HfTi2Se6 (space group R-3) by DFT (LDA) (remark: doubtful: it includes the strain energy of another functional's geometry) -> enthalpy of formation -1.18 eV/atom
SrAgSn3 (space group I4mm) by PET-OMat-S (machine-learned potential) -> volume 28.9 Å3/atom
AgSO4 (silver(II) sulphate) (space group P-1), +3% equibiaxial strain in (010) by DFT-r2SCAN (remark: without LO-TO splitting) -> highest Γ-point phonon frequency 1110 cm-1 [measured: unstrained AgSO4 (beta, monoclinic CuSO4-related, P21/c): highest zone-centre phonon = 1184 cm⁻¹ (powder, Raman spectroscopy)]
ordered InSb0.75P0.25 (space group P-43m) by PET-OMAD-S (machine-learned potential) -> bulk modulus K 47 GPa
TiCr5Se6 (space group P-31m) by DFT (LDA) (remark: doubtful) -> average DOS within approximately ±0.4 eV of the Fermi level 0.868 states/eV per atom, spin polarization near the Fermi level 8.11 %, highest spin magnetic moment among all atomic sites 3.039 μB
NaBaAgSnS4 (space group I-4), at 3 GPa by DFT-HSE06 -> theoretical energy gap 2.33 eV
Ti3InB4 (space group Pmmm), at the lattice parameters of Sc3InB4 by DFT-r2SCAN -> theoretical energy gap 0.00 eV
BiCuO4 (space group Cmmm), +1% biaxial strain in the (001) plane, other dimensions held by HISS (remark: doubtful: it relaxed to a cell whose proportions differ from the given one's by over 8%) -> theoretical energy gap 0.00 eV